Calculated properties

ordered Sc₀.₅Ga₀.₅N [No. 123], at the lattice parameters of ScInN₂ | PET-OMat-S (machine-learned potential) | G_Hill 85.69 GPa | VRH Young's modulus 202.2 GPa | elastic constant C11 280.0 GPa | elastic constant C12 -37.88 GPa | elastic constant C13 80.23 GPa | elastic constant C33 143.7 GPa
Cr₂AlBi [No. 4], biaxially strained by +2% in the (001) plane | LDA | DOS near E_F (about ±0.2 eV) 1.082 states/eV per atom | electron spin polarization in an energy window around E_F 33.73 % | maximum local spin moment 1.044 μB | strain-induced change in total energy 6.529 meV/atom | mean in-plane stress σ_∥ (positive = tensile) 3.380 GPa
γ-tungstia, [010] axis strained uniaxially by +2% | PBEsol (remark: doubtful) | hole effective mass m_h* harmonically averaged over directions 1.724 m₀
ordered Si₀.₅Ge₀.₅ [No. 25] | r2SCAN (remark: without LO-TO splitting) | highest optical phonon frequency at Γ 479 1/cm; vs experiment: Si0.5Ge0.5 (diamond-type random alloy, Fd-3m): highest zone-centre phonon 490 cm⁻¹ (film, 300 K, Raman scattering)
Cs₂PbZnBr₆ [No. 25] | LDA | maximum distance from Cs to its first-shell neighbors 4.152 Å
Sr₂TiNbO₆ [No. 123] | PBEsol | lattice parameter a 3.963 Å | unit-cell edge length c 7.918 Å | calculated density 5.501 g/cm³ | ⟨d_NN⟩ 2.124 Å
InAlAsP [No. 25], [100] axis strained uniaxially by -1% | PET-OMAD-S (machine-learned potential) | strain-induced change in total energy 0.693 meV/atom | axial stress under uniaxial loading (tensile positive) -0.913 GPa
Pb3Ti2SnO9 [Cm] | MACE-MPA-0 (machine-learned potential) | B_0 76 GPa
GeSi₁₁ [No. 8] | PBE | shortest bond length from Ge to its first coordination sphere 2.409 Å | maximum distance from Ge to its first-shell neighbors 2.424 Å
Ga₄B₃P₇ [No. 8] | PBEsol | calculated VBM–CBM gap 0.6 eV
MoReS₃Se [No. 187] | PBE | DOS near E_F (about ±0.4 eV) 0.385 states/eV per atom
nickelous oxide, 2D slab, ε_biax = -2% in plane | PET-OMat-S (machine-learned potential) | strain-induced change in total energy 14.36 meV/atom | average in-plane stress σ_2D (+ tensile, − compressive) -3.137 N/m
wurtzite zinc monosulfide, biaxially strained by -2.4% in the (0001) plane | PBEsol | strain-induced change in total energy 11.77 meV/atom | mean in-plane stress σ_∥ (positive = tensile) -4.034 GPa
silver aluminum ditelluride [No. 160] | rev-vdW-DF2 | atomic volume 25 A^3/atom; vs experiment: AgAlTe2 (I-42d): volume 29.31 Å³/atom (diffraction)
MgO [P42/mnm] | GLLB-SC | hole effective mass m_h* harmonically averaged over directions 2.541 m₀
PtMn [No. 123], shear strain of +4.5% between the [100] and [001] directions | LDA | net magnetization 0.0 μB per atom
NaAs [No. 19], pressure: 1 GPa | TPSS | hole effective mass m_h* harmonically averaged over directions 0.635 m₀
zinc monoselenide | PBEsol | lattice parameter a 5.635 Å | calculated density 5.358 g/cm³ | ⟨d_NN⟩ 2.440 Å; vs experiment: a = 5.67 Å (cubic), density 5.26 g/cm³ (theoretical density)
NbWHf₂Ge₈ [No. 47] | PET-OMAD-S (machine-learned potential) (remark: without LO-TO splitting) | highest optical phonon frequency at Γ 230 1/cm
beta-AgMgSb | PBE | calculated density 6.177 g/cm³ | ⟨d_NN⟩ 2.948 Å | lattice parameter a 4.426 Å | unit-cell edge length c 6.970 Å | average Ag-site bond length (9 nearest neighbors) 3.043 Å
MgInAlO₄ [No. 74] | r2SCAN | hole effective mass m_h* harmonically averaged over directions 1.424 m₀
rock salt vanadium(II) oxide [No. 225] | SCAN (remark: not the ground state; doubtful) | calculated VBM–CBM gap 0.0 eV
ordered Hg₀.₅Zn₀.₅Se [No. 160], biaxially strained by -2% in the (0001) plane | SCAN (remark: doubtful: so small a gap may close between the k-points) | calculated VBM–CBM gap 0.0 eV
Cu2AlGaO4 [Imm2], +0.5% biaxial strain in the (001) plane | PET-OMat-S (machine-learned potential) | strain-induced change in total energy 0.698 meV/atom | mean in-plane stress σ_∥ (positive = tensile) 1.995 GPa
tetragonal thallium indium telluride | r2SCAN | lattice parameter a 8.660 Å | unit-cell edge length c 7.281 Å | calculated density 6.987 g/cm³ | ⟨d_NN⟩ 3.035 Å; vs experiment: a = 8.48, c = 7.189 Å (tetragonal TlSe-type (B37), powder, X-ray diffraction)
NaLuCo₆O₈ [No. 148] | PBE+U | maximum local spin moment 2.610 μB
Sr₂TiMoO₆ [No. 87], biaxially strained by +2% in the (110) plane | r2SCAN (remark: doubtful) | strain-induced change in total energy 10.16 meV/atom | mean in-plane stress σ_∥ (positive = tensile) 6.484 GPa
Ca₂ZnO₂Cl₂ [No. 139], pressure: 10 GPa | PET-OMAD-S (machine-learned potential) (remark: without LO-TO splitting) | highest optical phonon frequency at Γ 691 1/cm
lead zirconate titanate 50/50 [No. 38] | r2SCAN (remark: without LO-TO splitting) | highest optical phonon frequency at Γ 802 1/cm
RuNi6Al [P4/mmm], +0.8% uniaxial strain along [110] | PBE | DOS near E_F (about ±0.2 eV) 1.079 states/eV per atom | electron spin polarization in an energy window around E_F -19.71 % | maximum local spin moment 1.305 μB | strain-induced change in total energy 0.276 meV/atom | axial stress under uniaxial loading (tensile positive) 1.091 GPa
Na4H3F [P4/mmm], +2.25% shear strain between [110] and [001] | SevenNet-l3i5 (machine-learned potential) | strain-induced change in total energy 0.412 meV/atom | τ 0.423 GPa
Ga₂Al₃P₂As₃ [No. 160], uniaxial strain ∥ [11̄00]: +3%, transverse dimensions constant | LDA | m_e* 0.10 m₀